Computed values

monoclinic Ba₂YCu₅S₆ in C2/m, monoclinic (under biaxial strain of -0.75% in the (100) plane) was studied in PBE, where its first-shell Y bond distance (max.) equals 2.771 Å and its out-of-plane strain ε⊥ for the (100) orientation equals 0.702 %.
Within PBE+U, monoclinic GdTiO₃Cl in C2/m, monoclinic is found to have a cell volume per atom of 15.7 Å³/atom.
patrónite (vanadium tetrasulfide) was studied in HSE06, where its calculated energy gap equals 1.55 eV. In the lab, it shows a band gap of 1.0 eV (approximate).
rhombohedral zinc silicon nitride in R3m, rhombohedral (under biaxial strain of -2% in the (0001) plane) was studied in PBE, where its calculated minimum direct energy gap equals 0.721 eV.
rhombohedral CaP₂Cr₂O₈ in R3̄, rhombohedral was studied in PBE+U, where its net magnetic moment μ equals 0.61 Bohr magnetons per atom.
orthorhombic ordered Sn₀.₅Ge₀.₂₅Si₀.₂₅O₂ in Pmmm, orthorhombic was studied in PBEsol, where its calculated minimum direct energy gap equals 1.120 eV.
orthorhombic LaYAl₂O₆ in Imm2, orthorhombic (+1.8% shear, axes [001] and [100]) was studied in PBEsol, where its effective mass of electrons equals 0.81 m_0.
cubic Cs₂TlLaCl₆ in Fm3̄m, cubic was studied in RPBE (remark: without LO-TO splitting), where its maximum zone-center phonon frequency (no LO-TO splitting) equals 264 cm⁻¹.
Within r²SCAN, MnI2 in P-3m1 (at 2 GPa) (remark: not the ground state) is found to have a net magnetic moment μ of 1.67 Bohr magnetons per atom.
monoclinic ordered Ta₀.₅Nb₂.₅CN₂ in C2/m, monoclinic (under biaxial strain of +1.6% in the (010) plane) was studied in r²SCAN, where its unit-cell parameter a equals 16.63 Å, its unit-cell parameter b equals 3.089 Å, its cell length c equals 5.524 Å, its ρ_calc equals 9.002 g/cm3, its average nearest-neighbor distance equals 2.199 Å and its shortest C–X distance (X in the first shell) equals 2.179 Å.
2H-SiC in P63mc (started as wurtzite) was studied in PET-MAD-S 1.6 (machine-learned potential), where its cell volume per atom equals 10.4 Å³/atom. As measured, it has a volume of 10.34 Å³/atom (diffraction).
Within vdW-DF-cx, SnGe3 in P3m1 (+1% biaxial strain in the (11-20) plane) is found to have a DOS near EF (about ±0.2 eV) of 0.074 states/eV per atom, a ΔE vs. the undeformed cell of 1.978 meV atom⁻¹ and a direction-averaged in-plane stress σip (positive for tension) of 1.120 GPa.
trigonal selenium was studied in HSE06, where its calculated minimum direct energy gap equals 1.808 eV. When it is measured, the smallest direct gap is 1.95 eV (at an unstated temperature).
Within PBE, tetragonal TaSbS₅ in I4mm, tetragonal is found to have a formation enthalpy of -0.21 eV atom⁻¹.
Within SevenNet-l3i5+D3(BJ) (machine-learned potential), trigonal ordered MoS₁.₇₅Se₀.₂₅ in P3m1, trigonal is found to have a B0 of 61 GPa.
MgHgPbSe3 in P-6 was studied in PBE, where its formation enthalpy equals -0.32 eV atom⁻¹.
Within MS2, GaAlPBi in Pm (remark: doubtful: it includes the strain energy of another functional's geometry) is found to have an energy relative to the Pmm2 ordering of 18.65 meV atom⁻¹.
Within r²SCAN, YSc2InN4 in I-4m2 (remark: doubtful: it includes the strain energy of another functional's geometry) is found to have a formation enthalpy of -1.54 eV atom⁻¹.
orthorhombic cesium copper tribromide in C222₁, orthorhombic (under biaxial strain of -1.5% in the (010) plane) was studied in r²SCAN, where its cell volume per atom equals 30.7 Å³/atom. In experiments on unstrained CsCuBr3 (C2221), the volume is 30.98 Å³/atom (diffraction).
Within MACE-MPA-0 (machine-learned potential), KAlZr2O6 in Fm-3m is found to have a softest optical mode frequency at q = 0 (negative if unstable) of -252.8 cm⁻¹.
Within PBE+D3(BJ), monoclinic ordered AlP₀.₅As₀.₅ in Cc, monoclinic (remark: doubtful: it includes the strain energy of another functional's geometry) is found to have a formation enthalpy of -0.49 eV atom⁻¹.
tetragonal Ca₂Cu₆P₅ in I4/mmm, tetragonal (ε_biax = +2% in the (001) plane, all other strains zero) was studied in AM05, where its calculated energy gap equals 0.00 eV. Measurements on unstrained Ca2Cu6P5 (I4/mmm) find a band gap of 0 eV (a metal, no gap).
tetragonal Al₃P₂As in I4̄m2, tetragonal was studied in LDA, where its total (electronic + ionic) dielectric constant equals 10.8.
Within PBEsol, Zn2SSe in Pmn21 is found to have a unit-cell parameter a of 3.877 Å, a unit-cell parameter b of 6.724 Å, a cell length c of 6.364 Å, a ρ_calc of 4.841 g/cm3, an average nearest-neighbor distance of 2.347 Å and a shortest Zn–X distance (X any atom) of 2.317 Å.